First-principles data

ordered Mg0.25Cd0.75 (space group Imm2) | DFT-r2SCAN | volume per atom 21.2 Å^3/atom [experiment: Mg0.25Cd0.75 (P63/mmc): volume = 21.22 Å³/atom (diffraction)]
Ba3HfS5 (space group I4/mcm) | DFT-HSE06 | calculated smallest valence-to-conduction band separation at the same k-point 2.31 eV